Calculated properties

Task: estimate the SCAN result for MgO (F-43m).
Answer: volume 11.8 Å³ per atom
Experimentally, MgO (Fm-3m) has a volume of 9.44 Å³/atom (diffraction).

Q: What does CHGNet 0.3.0 (machine-learned potential) give for half-Heusler MgNiBi?
A: The volume is 20.5 Å³ per atom.

Task: estimate the PW91 result for silver sulfide (#63) ((001) plane strained biaxially by -2.4%) (remark: doubtful: it relaxed to a cell whose proportions differ from the given one's by over 8%).
Answer: volume 22.0 Å³ per atom
Experimentally, unstrained Ag2S (P21/c) has a volume of 18.90 Å³/atom (diffraction).

Q: What does PBEsol give for HgZnTe2 (P3m1)?
A: The volume is 31.2 Å³ per atom.

Task: estimate the r²SCAN+rVV10 result for K2MgFeF6 (C2/m).
Answer: volume 13.2 Å³ per atom

Task: estimate the PBEsol+U result for half-Heusler ScNiBi.
Answer: volume 19.1 Å³ per atom

Task: estimate the r²SCAN+D3(BJ) result for indium sulfide (#166).
Answer: volume 22.4 Å³ per atom
In the lab, In2S3 (R-3c) shows a volume of 21.83 Å³/atom (diffraction).

Q: What does PET-MAD-S 1.6 (machine-learned potential) give for CoRuSi2 (#99) (9 GPa)?
A: The volume is 11.5 Å³ per atom.

Task: estimate the PBEsol result for Hf5ZrN6 (C2/m) (-2% biaxial strain in the (001) plane).
Answer: volume 11.1 Å³ per atom

Q: What does PBEsol give for Ti3Co3GeSi2 (#174)?
A: The volume is 12.8 Å³ per atom.

Q: What does PBEsol give for Pd2NiSi6 (Immm)?
A: The volume is 14.9 Å³ per atom.

Task: estimate the PBE result for alpha-gallium phosphate (#152).
Answer: volume 13.5 Å³ per atom
Experiment gives it a volume of 12.74 Å³/atom (293 K, diffraction).